First-principles data

Ag2 Rb2 Se1 Te1 (space group P-6m2), biaxially strained by -2% in the (10-10) plane
functional: r2SCAN+SOC
mean atomic volume: 31.3 Å³/atom

hcp Au (space group P6₃/mmc)
functional: OFR2
mean atomic volume: 17.2 Å³/atom
experimental value: volume 17.77 Å³/atom (diffraction)

MgHgSn2As4 (space group I-4)
functional: r2SCAN
mean atomic volume: 28.0 Å³/atom

Pd2 Ta1 (space group Immm), -2.25% uniaxial strain parallel to [001]
functional: OFR2
mean atomic volume: 15.2 Å³/atom
experimental value: unstrained Pd2 Ta1 (Immm): volume 15.36 Å³/atom (diffraction)